1. trigonal W₂TeO₉ (P3̄m1, No. 164): PBEsol theoretical density 6.465 g/cm3, mean nearest-neighbour (NN) spacing 1.897 angstrom, unit-cell parameter a 5.370 angstrom, cell length c 6.574 angstrom, Te-site bond length averaged over the 6 nearest neighbours 1.898 angstrom
2. 1T-TiSe₂, -2.4% biaxial strain in (0001), no Poisson relaxation: r²SCAN+rVV10 calculated band gap E_g 0.00 eV; vs lab value: unstrained TiSe2 (P-3m1): band gap = 0.07 eV
3. tetragonal NbWO₄ (I4̄m2, No. 119): rev-vdW-DF2 volume per atom 11.3 Å3/atom
4. monoclinic AlBN₂ (C2/m, No. 12): PET-OMAD-S (machine-learned potential) (remark: doubtful: it includes the strain energy of another functional's geometry) ΔH_f -0.87 eV per atom
5. trigonal HfZr₂S₃Se₃ (P3m1, No. 156), uniaxial ε_[112̄0] = -4.5%, ε_⊥ = 0: rev-vdW-DF2 energy relative to the unstrained structure 20.70 meV per atom, uniaxial normal stress (compression negative) -6.277 GPa
6. hexagonal WSi₂ (P6/mmm, No. 191): LAK electronic density of states near the Fermi level (within about 0.2 eV) 0.394 states/eV per atom
7. VSnSe₃S, ultrathin sheet, biaxial strain ε_∥ = -1.6%: PBE (remark: doubtful) workfunction 5.43 eV
8. Ge3Sn (P-3m1): PBEsol volume per atom 25.7 Å3/atom
9. cubic RbAgF₃ (Pm3̄m, No. 221): PBEsol ΔH_f -1.88 eV per atom
10. Ga8Te3Se3S2 (Cm): PBE+D3 hole effective mass (harmonic mean over directions) 0.214 m_e
11. tetragonal Zn₄As₂S (P4/mmm, No. 123): PBE theoretical density 5.290 g/cm3, mean nearest-neighbour (NN) spacing 2.575 angstrom, unit-cell parameter a 5.203 angstrom, cell length c 5.142 angstrom, mean distance between the Zn site and its first-shell neighbors 2.591 angstrom
12. GeBi2Te4, sheet: PET-MAD-S 1.6 (machine-learned potential) mean in-plane stiffness (2D Young's modulus) 68.17 N/m
13. rhombohedral YScBi₂O₆ (R3, No. 146): MACE-MPA-0 (machine-learned potential) elastic constant C44 49.37 GPa, isotropic Poisson ratio (VRH) 0.344, longitudinal wave speed c_L in a polycrystal 5.132 km s⁻¹, shear sound speed (polycrystalline) 2.501 km s⁻¹, elastic-constant Debye temperature T_D 337.6 K
14. Cu2InAlSe4 (I-4), -1.5% uniaxial strain along [100]: PBEsol energy relative to the unstrained structure 0.717 meV per atom, uniaxial normal stress (compression negative) -0.643 GPa
15. MnPtGa (F-43m), on the lattice of MnPtSb: PBE electronic density of states near the Fermi level (within about 0.2 eV) 0.919 states/eV per atom, mean Fermi velocity ⟨v_F⟩ 3.676 10⁵ m/s, spin polarization near the Fermi level -51.42 %, largest local magnetic moment (spin contribution) 3.803 Bohr magnetons
16. WReS3Se (P3m1): PBEsol electronic density of states near the Fermi level (within about 0.2 eV) 0.597 states/eV per atom, largest local magnetic moment (spin contribution) 0.001 Bohr magnetons
17. trigonal WTiS₃Se (P3m1, No. 156): rev-vdW-DF2 unit-cell parameter a 3.315 angstrom, cell length c 11.95 angstrom, theoretical density 5.942 g/cm3, mean nearest-neighbour (NN) spacing 2.443 angstrom, distance from sulfur to the closest atom in its first coordination shell 2.408 angstrom, distance from S to its farthest first-shell neighbor 2.429 angstrom
18. rhombohedral GeSi₅N₈ (R3̄m, No. 166), under biaxial strain of -1.5% in the (0001) plane: PBEsol energy relative to the unstrained structure 9.796 meV per atom, mean in-plane stress (negative in compression) -12.27 GPa
19. monoclinic InGa₃P₃As (Cm, No. 8), under biaxial strain of -1% in the (001) plane: GFN1-xTB (tight binding) volume per atom 23.1 Å3/atom
20. alpha-quartz SiO₂: PBEsol (remark: doubtful) hole effective mass (harmonic mean over directions) 3.295 m_e
21. monoclinic NbMoSe₄ (Cm, No. 8): rVV10 ΔH_f -0.69 eV per atom
22. Li2SnBr4Cl2 (I4/mmm): PBEsol effective mass of electrons 0.30 m_e
23. InGaSeTe, ultrathin sheet, biaxial strain ε_∥ = +2.4%: AM05 calculated direct gap E_g,dir 0.748 eV
24. zinc-blende CuCl, starting from the zincblende phase: RPBE volume per atom 21.4 Å3/atom; vs lab value: volume = 19.90 Å³/atom (diffraction)